DFT results

crystal & space group & case & method & remark & result & expt. \\
\hline
hcp Ag & P63/mmc & - & PBE & - & density of states within about 0.2 eV of the Fermi energy 0.283 states/eV per atom; mean Fermi velocity ⟨v$_{F}$⟩ 13.52 10⁵ m/s; intraband plasma frequency ω$_{p}$ (isotropic average) 8.932 eV; ab-plane unscreened plasma frequency 8.959 eV; bare c-axis plasma frequency ω$_{p}$,c 8.876 eV; ρ × λ (directional average) 8.623 10⁻¹⁶ Ω m² & Ag (Fm-3m): plasma energy 9.1 eV (300 K, infrared Drude fit), plasma energy 8.81 eV, plasma energy 9 eV \\
FeNi$_{2}$O$_{3}$ & P$\bar{3}$m1, trigonal & - & WC & - & density of states within about 0.2 eV of the Fermi energy 1.085 states/eV per atom; spin polarisation near the Fermi level -28.49 %; largest single-site spin moment (m$_{max}$) 3.414 μ_B & - \\
RbVO2 & P4/mmm & on the lattice of KVO2 & PBEsol & - & density of states within about 0.2 eV of the Fermi energy 0.817 states/eV per atom; mean Fermi velocity ⟨v$_{F}$⟩ 2.072 10⁵ m/s; spin polarisation near the Fermi level 98.36 %; largest single-site spin moment (m$_{max}$) 2.195 μ_B & - \\
PbSi$_{2}$C$_{2}$Sn & P3m1, trigonal & - & LDA & - & density of states within about 0.2 eV of the Fermi energy 0.295 states/eV per atom & - \\
In$_{2}$AgSn & P$\bar{3}$m1, trigonal & - & PBE & - & density of states within about 0.2 eV of the Fermi energy 0.430 states/eV per atom & - \\
TiNbAl2 & Pmmm & at 3 GPa & PBEsol & - & density of states within about 0.2 eV of the Fermi energy 0.659 states/eV per atom & - \\
BaZrTe$_{3}$ & P6$_{3}$/mmc, hexagonal & - & optB88-vdW & - & density of states within about 0.2 eV of the Fermi energy 0.393 states/eV per atom & - \\
L12 PdAu$_{3}$ & Pm$\bar{3}$m, cubic & - & PBEsol & - & density of states within about 0.2 eV of the Fermi energy 0.351 states/eV per atom; mean Fermi velocity ⟨v$_{F}$⟩ 9.076 10⁵ m/s & - \\
Pd$_{2}$LiBi & Fm$\bar{3}$m, cubic & - & PBEsol & - & density of states within about 0.2 eV of the Fermi energy 0.447 states/eV per atom; mean Fermi velocity ⟨v$_{F}$⟩ 6.677 10⁵ m/s & - \\
FeCoNi & P3m1, trigonal & (0001) biaxial strain, ε = +1% & LDA & - & density of states within about 0.2 eV of the Fermi energy 1.303 states/eV per atom; mean Fermi velocity ⟨v$_{F}$⟩ 2.314 10⁵ m/s; spin polarisation near the Fermi level -69.54 %; largest single-site spin moment (m$_{max}$) 2.489 μ_B & - \\
CoCuIn2 & P4/mmm & - & r2SCAN & not the ground state & density of states within about 0.2 eV of the Fermi energy 0.343 states/eV per atom; mean Fermi velocity ⟨v$_{F}$⟩ 6.473 10⁵ m/s; spin polarisation near the Fermi level -27.69 %; largest single-site spin moment (m$_{max}$) 0.947 μ_B & - \\
ZrNbCN & P4/mmm, tetragonal & uniaxial ε_[001] = -1.5%, ε$_{⊥}$ = 0 & WC & - & density of states within about 0.2 eV of the Fermi energy 0.355 states/eV per atom; mean Fermi velocity ⟨v$_{F}$⟩ 7.915 10⁵ m/s; ΔE vs. the undeformed cell 6.117 meV/atom; tension-positive uniaxial stress -11.23 GPa & - \\
NbWMo$_{2}$ & P2/m, monoclinic & (001) biaxial strain, ε = +2% & WC & - & density of states within about 0.2 eV of the Fermi energy 0.483 states/eV per atom; mean Fermi velocity ⟨v$_{F}$⟩ 6.949 10⁵ m/s & - \\
Heusler VMn$_{2}$Al & - & - & PBEsol & doubtful & density of states within about 0.2 eV of the Fermi energy 0.719 states/eV per atom; mean Fermi velocity ⟨v$_{F}$⟩ 2.219 10⁵ m/s; spin polarisation near the Fermi level -91.33 %; largest single-site spin moment (m$_{max}$) 1.325 μ_B & ordered moment 1.5 μB (for Mn, give or take 0.3, by neutron diffraction) \\
P$_{2}$O$_{2}$Te & I4/mmm, tetragonal & - & r2SCAN & - & density of states within about 0.2 eV of the Fermi energy 0.212 states/eV per atom & - \\
TiZr$_{2}$S$_{6}$ & Immm, orthorhombic & - & r2SCAN & - & density of states within about 0.2 eV of the Fermi energy 0.323 states/eV per atom; spin polarisation near the Fermi level 58.89 %; largest single-site spin moment (m$_{max}$) 0.154 μ_B & - \\
Bi$_{2}$FeAlO$_{6}$ & P4/mmm, tetragonal & - & PBEsol & - & density of states within about 0.2 eV of the Fermi energy 0.333 states/eV per atom; spin polarisation near the Fermi level -58.60 %; largest single-site spin moment (m$_{max}$) 2.156 μ_B & - \\
NaGaSSe & - & free-standing 2D crystal & PBEsol & - & density of states within about 0.2 eV of the Fermi energy 1.387 states/eV per atom & - \\
NiAl$_{2}$ & I4/mmm, tetragonal & - & PBEsol & - & density of states within about 0.2 eV of the Fermi energy 0.263 states/eV per atom; mean Fermi velocity ⟨v$_{F}$⟩ 7.943 10⁵ m/s & - \\
KLaBi & I4/mmm, tetragonal & +4.5% shear, axes [001] and [100] & PBE+D4 & - & density of states within about 0.2 eV of the Fermi energy 0.668 states/eV per atom & - \\
Hg3Zn & Pm-3m & - & r2SCAN & - & density of states within about 0.2 eV of the Fermi energy 0.316 states/eV per atom & - \\
CoRuAl2 & P4/mmm & +1.5% uniaxial strain along [001] & WC & - & density of states within about 0.2 eV of the Fermi energy 0.538 states/eV per atom; mean Fermi velocity ⟨v$_{F}$⟩ 4.030 10⁵ m/s & - \\
Ir$_{3}$In & Pm$\bar{3}$m, cubic & - & MS2 & - & density of states within about 0.2 eV of the Fermi energy 1.021 states/eV per atom & - \\
MnFeNi$_{6}$ & P4/mmm, tetragonal & - & WC & - & density of states within about 0.2 eV of the Fermi energy 0.732 states/eV per atom; spin polarisation near the Fermi level -38.64 %; largest single-site spin moment (m$_{max}$) 3.266 μ_B & - \\